{"formula": "TiPdAgIn", "sg": "F-43m", "case": "at 4 GPa", "xc": "PBEsol", "computed bandgap energy [eV]": 0.00}
{"formula": "orthorhombic TaWAs2", "sg": "Pmm2, no. 25", "case": "-3.6% (100) biaxial strain", "xc": "optB88-vdW", "mean density of states in a window of roughly ±0.2 eV centred on EF [states/eV per atom]": 0.406, "⟨vF⟩ [10⁵ m/s]": 4.034, "elastic strain energy [meV/atom]": 49.28, "average of the two in-plane principal stresses (tension taken as positive) [GPa]": -12.60}
{"formula": "hexagonal ZnIn2GeO6", "sg": "P-6m2, no. 187", "xc": "r2SCAN", "E_form [eV atom⁻¹]": -1.67}
{"formula": "simple cubic antimony", "xc": "PET-MAD-S 1.6 (machine-learned potential)", "isotropic shear modulus μ (Hill approximation) [GPa]": 25.93, "VRH Young's modulus [GPa]": 66.86, "C11 [GPa]": 128.4, "C12 [GPa]": 15.03, "C44 [GPa]": 14.42, "experiment": "Sb (R-3m): shear modulus 19 GPa; Sb (rhombohedral, R-3m): Young's modulus 78 GPa"}
{"formula": "monoclinic CdZnCl2Br2", "sg": "Cm, no. 8", "case": "+2% (100) biaxial strain", "xc": "r2SCAN+D3(BJ)", "volume [A^3/atom]": 25.6}
{"formula": "hexagonal NbWTe4", "sg": "P-6m2, no. 187", "xc": "PBE", "remark": "doubtful: it includes the strain energy of another functional's geometry", "E_form [eV atom⁻¹]": -0.21}
{"formula": "K4MoCO6", "sg": "C2", "xc": "PBEsol", "maximum site-projected spin moment [μB]": 0.806}
{"formula": "hexagonal ScY6Li", "sg": "P-6m2, no. 187", "xc": "PET-MAD-S 1.6 (machine-learned potential)", "C44 [GPa]": 11.73}
{"formula": "Hf2WTiO8", "sg": "C2/m", "case": "+0.8% biaxial strain in the (010) plane", "xc": "PBE", "volume [A^3/atom]": 12.1}
{"formula": "tetragonal PbTi2SnO6", "sg": "P4/mmm, no. 123", "case": "external pressure of 9 GPa", "xc": "PBEsol", "volume [A^3/atom]": 11.4}
{"formula": "α-Ga2O3", "sg": "R-3c", "xc": "GFN1-xTB (tight binding)", "volume [A^3/atom]": 10.4, "experiment": "Ga2O3 (C2/m): volume 10.44 Å³/atom (273 K, diffraction)"}
{"formula": "WRu2Al", "sg": "Fm-3m", "xc": "optB88-vdW", "volume [A^3/atom]": 14.4}
{"formula": "NaBiS2", "sg": "R-3m", "xc": "PBEsol", "a [angstrom]": 4.013, "c [angstrom]": 20.16, "density [g/cm³]": 5.246, "mean nearest-neighbor separation [angstrom]": 2.841, "distance from sodium to the closest atom in its first coordination shell [angstrom]": 2.906, "maximum distance from Na to its first-shell neighbors [angstrom]": 2.906}
{"formula": "Ba3ZrTi2O9", "sg": "P4mm", "xc": "RPBE", "computed bandgap energy [eV]": 1.86}
{"formula": "hcp silver", "sg": "P6_3/mmc, no. 194", "xc": "WC", "mean density of states in a window of roughly ±0.2 eV centred on EF [states/eV per atom]": 0.290, "⟨vF⟩ [10⁵ m/s]": 12.88}
{"formula": "LiHNb2O6", "sg": "R3", "case": "at 1.5 GPa", "xc": "PBE", "volume [A^3/atom]": 9.8}
{"formula": "monoclinic Ti3NbO8", "sg": "P2/m, no. 10", "xc": "PBE", "distance from oxygen to the closest atom in its first coordination shell [angstrom]": 1.947, "maximum distance from O to its first-shell neighbors [angstrom]": 2.043}
{"formula": "trigonal ordered CdSe0.5Te0.5", "sg": "P3m1, no. 156", "xc": "PBE", "E_form [eV atom⁻¹]": -0.52}
{"formula": "L10 NiCu", "sg": "P4/mmm, no. 123", "case": "-1.6% (001) biaxial strain", "xc": "PBE", "remark": "doubtful", "mean density of states in a window of roughly ±0.2 eV centred on EF [states/eV per atom]": 1.086}
{"formula": "hexagonal HfVNi6", "sg": "P-6m2, no. 187", "xc": "PBEsol", "E_form [eV atom⁻¹]": -0.36}
{"formula": "trigonal Ga4Te2SeS", "sg": "P3m1, no. 156", "xc": "LDA", "bulk modulus B [GPa]": 31}
{"formula": "hexagonal MgCo6Ge6", "sg": "P6/mmm, no. 191", "case": "uniaxially strained by +3.6% along [11-20]", "xc": "r2SCAN", "a [angstrom]": 5.030, "c [angstrom]": 7.570, "density [g/cm³]": 7.973, "mean nearest-neighbor separation [angstrom]": 2.411, "distance from magnesium to the closest atom in its first coordination shell [angstrom]": 2.553, "maximum distance from Mg to its first-shell neighbors [angstrom]": 3.224, "experiment": "unstrained MgCo6Ge6 (P6/mmm): a = 5.071, c = 7.745 Å (diffraction)"}
{"formula": "V2MoO8", "case": "isolated sheet, uniaxially strained by +1% along a shortest lattice vector, transverse dimensions unchanged", "xc": "r2SCAN", "remark": "doubtful", "IP [eV]": 8.71}
{"formula": "rhombohedral ordered InSe0.5S0.5", "sg": "R3m, no. 160", "xc": "GW (G0W0 from PBEsol)", "computed direct gap Eg,dir [eV]": 1.131}